Computed values

compound  space group  system  method  result  experimental value
CaPtGa  Pnma, no. 62  -2% strain applied along the [100] axis  r2SCAN  mean atomic volume 19.6 A^3/atom  unstrained CaPtGa (Pnma): volume 20.14 Å³/atom (diffraction)
Rb2NiP2  Cmcm  -  PBE  mean atomic volume 27.5 A^3/atom  -
PbGeSTe  R3m, no. 160  -  rSCAN  electron band mass 0.16 m₀  -
ZnCd₃Se₄  P4̄3m, no. 215  -  Stillinger-Weber (force field)  bulk elastic modulus 57 GPa  -
B₂NP  Amm2, no. 38  2 GPa  GFN1-xTB (tight binding)  electron band mass 0.58 m₀  -
Ti₂GaAl  P4/mmm, no. 123  (001) in-plane biaxial strain of +2.25%  MACE-MPA-0 (machine-learned potential)  E_strained − E_unstrained 7.471 meV/atom; mean in-plane normal stress in the tension-positive convention 3.244 GPa  -
TiTaCSi  R3m, no. 160  -  SevenNet-l3i5 (machine-learned potential)  bulk elastic modulus 163 GPa  -
WVS₂Se₂  P3m1, no. 156  -  PBE+D3(BJ)  total magnetic moment per atom 0.13 μB/atom  -
w-BN  P63mc  +2% biaxial strain in the (11-20) plane, other dimensions held  PBEsol  E_strained − E_unstrained 14.51 meV/atom; mean in-plane normal stress in the tension-positive convention 19.47 GPa  -
Ba₂BiTaO₆  Pmm2, no. 25  (001) in-plane biaxial strain of +1.5%  PBE  mean atomic volume 18.4 A^3/atom  -
Mg₆S₃Se₂Te  Cm, no. 8  -  PBEsol  ρ_calc 2.888 g cm⁻³; mean NN distance 2.494 angstrom; a 15.25 angstrom; b 4.181 angstrom; lattice parameter c 9.825 angstrom; angle β between the conventional lattice vectors a and c 104.5 deg  -
In₃Ga₅Sb₈  Pm, no. 6  -0.5% strain applied along the [001] axis  PBE  a 7.828 angstrom; b 4.514 angstrom; lattice parameter c 14.88 angstrom; ρ_calc 5.348 g cm⁻³; mean NN distance 2.720 angstrom; minimum first-shell coordination distance d_min of Ga 2.664 angstrom  -